Task: estimate the HSE06 hybrid DFT result for CaAuLiGe$_{2}$ (I$\bar{4}$m2).
Answer: enthalpy of formation -0.5 eV/atom

Q: What does rev-vdW-DF2 give for CsRbSn2O3 (C2) (on the lattice of CsKSn2O3)?
A: The calculated VBM–CBM gap is 1.4 eV.

Q: What does B3LYP give for CsRbLiSb (P2$_{1}$/m)?
A: The calculated VBM–CBM gap is 1.9 eV.

Task: estimate the r2SCAN meta-GGA result for Nb$_{5}$MoSn$_{2}$ (P$\bar{4}$m2).
Answer: enthalpy of formation -0.2 eV/atom

Q: What does PET-OMAD-S (machine-learned potential) give for LiSnP (P63mc) (remark: doubtful: it relaxed to a cell whose proportions differ from the given one's by over 8%)?
A: The C$_{11}$ is 67.76 GPa, the C$_{12}$ is 80.05 GPa, the C$_{13}$ is 13.03 GPa, the C$_{33}$ is 102.4 GPa and the C$_{44}$ is 14.55 GPa.

Task: estimate the DFT (PBEsol) result for Ti3Co2Cu (P4/mmm) (-3% biaxial strain in the (001) plane).
Answer: V/N 13 Å³ per atom

Task: estimate the PET-OMAD-S (machine-learned potential) result for Ga$_{3}$P$_{2}$As (Pmn2$_{1}$).
Answer: enthalpy of formation -0.4 eV/atom

Q: What does mBEEF give for Ca$_{2}$AgAuCu$_{2}$Si$_{4}$ (C222)?
A: The enthalpy of formation is -0.4 eV/atom.

Q: What does DFT (PBEsol) give for Ti$_{5}$Ru$_{3}$ (P4/mmm)?
A: The C$_{33}$ is 311.9 GPa, the C$_{44}$ is 88.05 GPa, the Hill-averaged Poisson ratio is 0.283, the longitudinal sound velocity v$_{l}$ (polycrystalline) is 6.453 km s⁻¹, the v$_{t}$ (polycrystal) is 3.547 km s⁻¹ and the Debye temperature Θ$_{D}$ from the average sound velocity is 481.7 K.

Task: estimate the AM05 result for tetragonal GaAsS4 (No. 82) (at a pressure of 3 GPa).
Answer: calculated minimum direct band gap 1.946 eV

Task: estimate the HSE06 hybrid DFT result for pyrite-type PtN$_{2}$ (uniaxial strain ε = -0.75% along [001]).
Answer: calculated VBM–CBM gap 2.5 eV

Task: estimate the r2SCAN meta-GGA result for NaSr2InBr6 (R3).
Answer: enthalpy of formation -2.0 eV/atom

Q: What does SevenNet-l3i5 (machine-learned potential) give for RuAgBi$_{2}$O$_{6}$ (R3)?
A: The V/N is 15 Å³ per atom.

Q: What does PET-MAD-S 1.6 (machine-learned potential) give for MgLaY (I4mm) ([110], [001] shear strain component = +1.12%)?
A: The softest optical mode frequency at q = 0 (negative if unstable) is 46.10 1/cm.

Task: estimate the DFT (PBEsol) result for ordered CdS$_{0.5}$Te$_{0.5}$ (P3m1).
Answer: softest optical mode frequency at q = 0 (negative if unstable) 22.76 1/cm

Measurements on BAs (F-43m) find a band gap of 1.82 eV (zincblende).
Task: estimate the DFT (PBEsol) result for zinc-blende BAs.
Answer: calculated VBM–CBM gap 1.1 eV

Experiment gives NbSi2 (P6422) a band gap of 0 eV (a metal, no gap).
Q: What does HISS+SOC give for C40 NbSi$_{2}$ (P6$_{4}$22)?
A: The calculated VBM–CBM gap is 0.0 eV.

Task: estimate the r2SCAN meta-GGA result for Cd$_{5}$HgS$_{4}$Se$_{2}$ (P3m1).
Answer: average electron effective mass 0.11 m_0

Task: estimate the rev-vdW-DF2 result for NaSnP (P63mc).
Answer: V/N 26 Å³ per atom

Task: estimate the MACE-MPA-0 (machine-learned potential) result for RhCu3Al4 (P4/mmm).
Answer: polycrystalline shear modulus in the Voigt-Reuss-Hill approximation 42.63 GPa, E$_{Hill}$ 115.7 GPa, C$_{11}$ 149.4 GPa, C$_{12}$ 125.5 GPa, C$_{13}$ 122.9 GPa and C$_{33}$ 186.4 GPa

Task: estimate the BEEF-vdW result for Mg3CdB8 (P6/mmm).
Answer: calculated VBM–CBM gap 0.0 eV

Task: estimate the optB86b-vdW result for Ga$_{6}$BAs$_{7}$ (R3m) (in the Al$_{6}$BAs$_{7}$ lattice).
Answer: calculated VBM–CBM gap 0.0 eV

Q: What does HSE06 hybrid DFT give for Al$_{2}$BiSbO$_{8}$ (Cmmm)?
A: The V/N is 11 Å³ per atom.

Q: What does SevenNet-l3i5 (machine-learned potential) give for Mg$_{2}$ThS$_{4}$ (Cmmm)?
A: The V/N is 23 Å³ per atom.

Q: What does r2SCAN meta-GGA give for TiP2O6F2 (P-3)?
A: The average ε$_{∞}$ is 3.008, the static refractive index n(0) averaged over directions is 1.734 and the Δn (n$_{e}$ − n$_{o}$) is -0.239.

Q: What does DFT (PBEsol) give for BeZnSnPbP$_{4}$ (I$\bar{4}$) (remark: doubtful: the gap is so narrow that the bands may be inverted)?
A: The m$_{h}$* (harmonic average over directions) is 0.125 m_0.

Task: estimate the HSE06 hybrid DFT result for Cd3HgSe3Te (Cm).
Answer: calculated VBM–CBM gap 0.9 eV

Task: estimate the MACE-MPA-0 (machine-learned potential) result for Ca$_{3}$Al$_{2}$O$_{6}$ (I4/mmm).
Answer: bulk elastic modulus 139 GPa

Q: What does r2SCAN meta-GGA give for ordered TiPtGe$_{0.5}$Si$_{0.5}$ (P$\bar{4}$m2) ((001) plane strained biaxially by +2.4%)?
A: The strain energy is 12.60 meV per atom and the ⟨σ$_{∥}$⟩ (tension positive) is 4.945 GPa.

Measurements on MgSiO3 (enstatite (orthorhombic), Pbca) find a formation enthalpy of -1545.6 kJ/mol (298.15 K).
Q: What does r2SCAN meta-GGA give for MgSiO3 post-perovskite (Cmcm)?
A: The enthalpy of formation is -2.8 eV/atom.

Task: estimate the HLE17 result for HfZr2GeC4 (P3m1).
Answer: m$_{h}$* (harmonic average over directions) 1.269 m_0

Q: What does HSE06 hybrid DFT give for ScPtPd$_{2}$ (P4/mmm)?
A: The density of electronic states g(E) within roughly 0.2 eV on either side of the Fermi level is 0.482 states/eV per atom, the avg. Fermi velocity v$_{F}$ is 4.817 10⁵ m/s, the polycrystalline shear modulus in the Voigt-Reuss-Hill approximation is 73.61 GPa, the E$_{Hill}$ is 193.1 GPa, the C$_{11}$ is 235.0 GPa and the C$_{12}$ is 151.9 GPa.